Q: What does HISS+SOC give for the (11-20) surface of MgPb3S2Se2 [R3m] (10.3 Å film)?
A: The ionisation energy is 5.10 eV.

Task: estimate the WC result for Cs4 Li4 S1 Se3 [Cm] (remark: doubtful: it includes the strain energy of another functional's geometry).
Answer: ΔHf -1.14 eV atom⁻¹

Q: What does hybrid DFT (HSE06) give for the (0001) surface of Ir2 Rh1 Sc4 [R3̄m] (21.9-Å-thick slab)?
A: The theoretical band gap is 0.00 eV.

Q: What does DFT-PBEsol give for the (101̄0) surface of Pt2 Sn1 Y1 [P6₃/mmc] (7.8-Å-thick slab)?
A: The WF is 3.88 eV.

Task: estimate the DFT-PBEsol result for Na1 O4 U1 [R3̄m].
Answer: lattice parameter along the a axis 3.943 Å and lattice constant c 17.76 Å
As measured, it has a = 3.954, c = 17.66 Å (diffraction).

Q: What does PET-OMAD-S (machine-learned potential) give for a neutral B vacancy in TiMoB4 [P6/mmm] (24-atom cell, from the pure elements)?
A: The energy of formation is 1.03 eV.

Q: What does DFT-PBEsol give for Fe1 Nb2 [I4/mmm]?
A: The average DOS within approximately ±0.4 eV of the Fermi level is 0.943 states/eV per atom, the spin polarization near the Fermi level is 28.45 % and the largest atomic spin magnetic moment is 1.121 μB.

Q: What does hybrid DFT (HSE06) give for a neutral N vacancy (site 2 of 4) in ZrTi5N6 [P4/mmm] (48-atom cell, from the pure elements) (remark: doubtful: it includes the strain energy of another functional's geometry)?
A: The energy of formation is 2.89 eV.

Q: What does PET-MAD-S 1.6 (machine-learned potential) give for a neutral Sc self-interstitial in In2 S4 Sc1 [Imma] (supercell size: 28 atoms, reference: pure elements)?
A: The energy of formation is -2.76 eV.

Task: estimate the PET-OMAD-S (machine-learned potential) result for Hf1 Mg1 Pt2 Sr1 [I4̄m2].
Answer: G_VRH 31.06 GPa, polycrystalline Young's modulus (Hill) 83.71 GPa, elastic stiffness constant C11 120.2 GPa, elastic stiffness constant C12 71.51 GPa, elastic stiffness constant C13 73.27 GPa and elastic stiffness constant C33 154.3 GPa

Task: estimate the DFT-PBEsol result for a neutral Te-on-Ti antisite in a sheet of GeTiTe3 (30-atom cell).
Answer: WF 4.42 eV

Task: estimate the mTASK result for Pb incorporated on the Ag sublattice in Ag3 Au1 Se2 [R32] (on 1 of 12 sublattice sites).
Answer: theoretical largest eigenvalue gap in the neighborhood of the Fermi level 0.205 eV and theoretical E_gap (HOMO-LUMO) 0.000 eV
In the lab, undoped Ag3 Au1 Se2 (I4132) shows a band gap of 0.9 eV (powder, diffuse reflectance).

Task: estimate the DFT (r2SCAN) result for a neutral O self-interstitial in Hf4 O1 [Pm3̄m] (40-atom host supercell).
Answer: average DOS within approximately ±0.4 eV of the Fermi level 0.610 states/eV per atom

Task: estimate the r2SCAN+D4 result for a two-dimensional crystal of Bi5 Sb1 Se3 Te6 [Cm] (1 ML) (remark: doubtful).
Answer: CBM depth below vacuum 4.63 eV

Task: estimate the TASK result for Sb2S2Se [R3m].
Answer: theoretical largest eigenvalue gap in the neighborhood of the Fermi level 0.856 eV and theoretical E_gap (HOMO-LUMO) 0.856 eV
In the lab, Sb2S2Se (alloy, Pnma) shows a band gap of 1.42 eV (film, optical transmission).

Q: What does DFT-PBEsol give for Na incorporated on the Ca sublattice in Ca1 F6 Rh1 [R3̄] (on 1 of 4 sublattice sites)?
A: The average DOS within approximately ±0.4 eV of the Fermi level is 0.566 states/eV per atom, the spin polarization near the Fermi level is -73.03 %, the net spin magnetic moment per cell is 5 μB and the largest atomic spin magnetic moment is 0.729 μB.

Task: estimate the rev-vdW-DF2 result for chalcopyrite ZnGeP2 [I-42d].
Answer: theoretical largest eigenvalue gap in the neighborhood of the Fermi level 1.231 eV and theoretical E_gap (HOMO-LUMO) 1.231 eV
When it is measured, the band gap is 2.1 eV (single crystal, 300 K).

Task: estimate the DFT (r2SCAN) result for Cu3 Sr1 [C2/m].
Answer: average DOS within approximately ±0.4 eV of the Fermi level 0.431 states/eV per atom

Q: What does HISS give for the (110) surface of Ag1 Ga1 Mg1 Pt1 [F4̄3m] (8.9-Å-thick slab)?
A: The average DOS within approximately ±0.2 eV of the Fermi level is 0.306 states/eV per atom.

Q: What does HISS give for the (112̄0) surface of Cd3 S3 Te1 Zn1 [P3m1] (10.3-Å-thick slab) (remark: doubtful: it includes the strain energy of another functional's geometry)?
A: The specific surface energy is 0.20 J m⁻².

Task: estimate the rev-vdW-DF2 result for In1 S6 Ti3 [R3̄] (remark: doubtful: it includes the strain energy of another functional's geometry).
Answer: ΔHf -1.40 eV atom⁻¹

Q: What does DFT (r2SCAN) give for a neutral Ca-on-Ba antisite in Ba2 Ca3 Sr2 [R3̄m] (28-atom host supercell)?
A: The maximum displacement of a host atom from its unrelaxed position is 0.121 Å.

Task: estimate the hybrid DFT (HSE06) result for P incorporated on the O sublattice (site 2 of 3) in Cs1 H3 Li2 O3 [P2₁/m] (8.33% P doping).
Answer: theoretical largest eigenvalue gap in the neighborhood of the Fermi level 1.765 eV, theoretical E_gap (HOMO-LUMO) 1.722 eV, net spin magnetic moment per cell 1 μB and largest atomic spin magnetic moment 0.114 μB

Task: estimate the DFT (r2SCAN) result for a neutral Ge vacancy (site 8 of 15) in Ge15 Si1 [P1] (32-atom supercell, Ge-rich conditions) (remark: doubtful).
Answer: energy of formation 2.56 eV

Q: What does DFT (r2SCAN) give for Zr substituting for V in TiV2Pt9 [P4/mmm] (1 in 8)?
A: The lattice parameter along the a axis is 3.920 Å, the lattice constant c is 11.76 Å, the doped-site bond distance d_avg, averaged over the 12 nearest neighbours is 2.807 Å and the volumetric strain based on volume per atom is 0.892 %.

Q: What does DFT (r2SCAN) give for the (100) surface of Al2 Pd5 Y1 [I4/mmm] (10.2-Å-thick slab)?
A: The average DOS within approximately ±0.2 eV of the Fermi level is 0.393 states/eV per atom.

Task: estimate the DFT (r2SCAN) result for a neutral Ti vacancy (next to 6 N) in Ti2Nb4CN5 [P1] (36-atom cell).
Answer: mean outward relaxation of the nearest neighbours around the defect 0.074 Å and maximum displacement of a host atom from its unrelaxed position 0.184 Å

Q: What does r2SCAN-L give for a neutral Ge-on-Sn antisite (next to 2 C) in C5 Ge3 Si6 Sn2 [Pm] (supercell size: 32 atoms, reference: pure elements) (remark: doubtful: it includes the strain energy of another functional's geometry)?
A: The energy of formation is -1.15 eV.

Q: What does PET-OMat-S (machine-learned potential) give for Al6 Co1 Cu2 Rh1 [P3m1]?
A: The elastic stiffness constant C44 is 63.94 GPa, the Poisson's ratio (Voigt–Reuss–Hill average) is 0.269, the longitudinal wave velocity of the polycrystalline aggregate is 6.332 km/s, the aggregate shear-wave velocity VS is 3.559 km/s and the Debye temperature (elastic) is 480.6 K.

Task: estimate the mBEEF result for a neutral I vacancy in Au1 I1 [C2/m] (32-atom supercell, I-rich conditions) (remark: doubtful: it includes the strain energy of another functional's geometry).
Answer: energy of formation 1.80 eV

Q: What does SCAN0 give for a neutral Se vacancy in La1 Na1 Se2 [R3̄m] (52-atom host supercell) (remark: doubtful: a hybrid seldom loses a moment, so this one has probably kept a false state from its start)?
A: The theoretical largest eigenvalue gap in the neighborhood of the Fermi level is 2.955 eV, the net spin magnetic moment per cell is 0.000 μB and the largest atomic spin magnetic moment is 0.024 μB.

Q: What does HSE06+D3(BJ) give for a sheet of ZrSeTe [C2/m] (2 layers)?
A: The CBM depth below vacuum is 4.94 eV.